DFT results

We ran r2SCAN on Sr2GaNbO6 [I4/m, no. 87] and found that its net magnetic moment μ is 0.00 μ_B/atom.

We ran r2SCAN on Eu2HIF2 [P-3m1, no. 164] and found that its net magnetic moment μ is 2.33 μ_B/atom.

We ran r2SCAN+rVV10 on CuO [P42/mmc] and found that its net magnetic moment μ is 0.00 μ_B/atom.

We ran r2SCAN on ThCoSi [I41md, no. 109] and found that its net magnetic moment μ is 0.25 μ_B/atom.

We ran r2SCAN+rVV10 on LuOCl [Pmmn, no. 59] and found that its net magnetic moment μ is 0.00 μ_B/atom.

When Fe2Co [P-3m1, no. 164] is calculated with r2SCAN, the net magnetic moment μ is 2.44 μ_B/atom.

We ran r2SCAN on RuIrSi2 [P21, no. 4] and found that its net magnetic moment μ is 0.18 μ_B/atom.

When Li3YCl6 [R3, no. 146] is calculated with r2SCAN, the net magnetic moment μ is 0.00 μ_B/atom.

When CrTiO3 [P-1, no. 2] is calculated with r2SCAN+U+rVV10, the net magnetic moment μ is 0.00 μ_B/atom.

When MnB2O4 [Ama2] is calculated with r2SCAN+U, the net magnetic moment μ is 0.00 μ_B/atom.

When AuCN [P6mm, no. 183] is calculated with rev-vdW-DF2, the net magnetic moment μ is 0.00 μ_B/atom.

We ran r2SCAN on LiNbN2 [P21/m, no. 11] and found that its net magnetic moment μ is 0.00 μ_B/atom.

We ran r2SCAN+rVV10 on MgAu2Cl4 [C2/m] and found that its net magnetic moment μ is 0.00 μ_B/atom.

We ran r2SCAN+U on Ca2NiOsO6 [P21/c] and found that its net magnetic moment μ is 0.00 μ_B/atom. As measured, Ca2NiOsO6 (P21/c) has a saturation moment per atom of 0.048 μB (powder, 5 K, SQUID hysteresis loop to 5 T).

We ran r2SCAN+rVV10 on AcSe [P63/mmc, no. 194] and found that its net magnetic moment μ is 0.00 μ_B/atom.

When K2RuTaO6 [P4/mmm, no. 123] is calculated with r2SCAN, the net magnetic moment μ is 0.00 μ_B/atom.

We ran r2SCAN on NbPSe [Immm, no. 71] and found that its net magnetic moment μ is 0.00 μ_B/atom.

We ran r2SCAN on CaAg2 [Imma, no. 74] and found that its net magnetic moment μ is 0.00 μ_B/atom.

We ran r2SCAN+rVV10 on CsRbBr2 [P4/mmm, no. 123] and found that its net magnetic moment μ is 0.00 μ_B/atom.

When LaOsSi3 [I4mm, no. 107] is calculated with PBE, the net magnetic moment μ is 0.00 μ_B/atom.

We ran r2SCAN+rVV10 on Rb3As7 [P21] and found that its net magnetic moment μ is 0.00 μ_B/atom.

When P4S5I2 [P1, no. 1] is calculated with r2SCAN+D4, the net magnetic moment μ is 0.00 μ_B/atom.

When MnRhBe2 [Fm-3m, no. 225] is calculated with PBE, the net magnetic moment μ is 0.77 μ_B/atom.

We ran r2SCAN+U on RaMnO2 [C2/c, no. 15] and found that its net magnetic moment μ is 0.00 μ_B/atom.

We ran r2SCAN+rVV10 on Cs3Cr3Te4 [P63/m, no. 176] and found that its net magnetic moment μ is 0.00 μ_B/atom.

We ran PBE on K2Ag4S3 [P-42m, no. 111] and found that its net magnetic moment μ is 0.00 μ_B/atom.

When NaInSe2 [I-42d, no. 122] is calculated with r2SCANh, the net magnetic moment μ is 0.00 μ_B/atom.

We ran r2SCAN+U+rVV10 on KCoCl3 [Pnma, no. 62] and found that its net magnetic moment μ is 0.00 μ_B/atom.

When LuRuO4 [P21/c, no. 14] is calculated with r2SCAN, the net magnetic moment μ is 0.00 μ_B/atom.

When Li2FeO3 [Cc] is calculated with HSE06, the net magnetic moment μ is 0.00 μ_B/atom.

When NaCuZrTe3 [Pnma, no. 62] is calculated with r2SCAN+rVV10, the net magnetic moment μ is 0.00 μ_B/atom.

We ran r2SCAN+U on Sr2MoO4 [I4/mmm] and found that its net magnetic moment μ is 0.00 μ_B/atom.